DFT results

| Formula | Symmetry | System | Theory | Remark | Result | experiment |
|---|---|---|---|---|---|---|
| Nb4C3Si | P63/mmc | - | GGA-PBEsol | - | density of states within about 0.4 eV of the Fermi energy 0.436 states/eV per atom | - |
| SrPbPI | Pmm2 | - | HSE06@PBE | - | calculated minimum direct band gap 1.702 eV | - |
| K2SnCl6 | Fm-3m | ε_[110] = +2.4%, uniaxial | HSE | - | calculated VBM–CBM gap 3.61 eV | - |
| ScBO3 | R-3c | at the lattice parameters of AlBO3 | PBEsol+U | - | electron band mass 1.05 m_e | - |
| W3Nb3Co7 | R3m | - | LAK | - | density of states within about 0.4 eV of the Fermi energy 1.070 states/eV per atom | - |
| TaSi4Ge5 | Cm | - | GFN1-xTB (tight binding) | - | density of states within about 0.2 eV of the Fermi energy 0.826 states/eV per atom | - |
| WS2 | P63/mmc | +1.5% uniaxial strain along [1-100] | GFN1-xTB (tight binding) | without LO-TO splitting | highest Γ-point phonon frequency 446 cm^-1 | WS2 (P63/mmc): highest zone-centre phonon 438 cm⁻¹ (at 300 K, by infrared reflectance, on a pressed pellet) |
| WO2 | P42/mnm | at the lattice parameters of GeO2 | DFT-LDA | - | density of states within about 0.2 eV of the Fermi energy 0.532 states/eV per atom | - |
| ZnSnO3 | R3c | +1.5% strain along the [0001] axis, no transverse cell relaxation | GGA-PBE | - | electron band mass 0.17 m_e | - |
| TaCrCN | R3m | - | AM05 | - | calculated VBM–CBM gap 0.00 eV | - |
| Mo3Ag | P2/m | +3% strain along the [100] axis, no transverse cell relaxation | RPBE | - | density of states within about 0.2 eV of the Fermi energy 0.798 states/eV per atom; strain energy 12.22 meV per atom; axial stress under uniaxial loading (tensile positive) 7.689 GPa | - |
| IrC | Pnma | - | r²SCAN | - | D_calc 14.76 g/cm^3; ⟨dNN⟩ 1.974 Å; unit-cell edge length a 5.517 Å; cell length b 3.156 Å; lattice constant c 5.279 Å; mean distance between the carbon site and the 8 closest atoms 2.435 Å | - |
| D03-ordered Fe3Al | - | - | AM05 | - | density of states within about 0.2 eV of the Fermi energy 0.850 states/eV per atom; ⟨vF⟩ 2.512 10⁵ m/s; spin polarization near the Fermi level -41.35 %; largest on-site spin moment 2.327 μB | ordered moment 2.14 μB (ordered bcc, for Fe, Fe site with eight Fe neighbours) |
| Zr3Ge3N8 | R-3m | - | SevenNet-0 (machine-learned potential) | - | G_VRH 76.42 GPa; Young's modulus (Voigt–Reuss–Hill average) 205.3 GPa; C11 323.8 GPa; C12 162.8 GPa; C13 159.7 GPa; C33 351.6 GPa | - |
| alpha-CsPbBr3 | - | - | HSE06@PBE | - | calculated VBM–CBM gap 1.99 eV | - |
| ScVGe4 | F222 | (010)-plane biaxial strain: -0.5% | GGA-PBE | - | maximum distance from V to its first-shell neighbors 2.924 Å; relative change in the (010) interplanar spacing 0.173 % | - |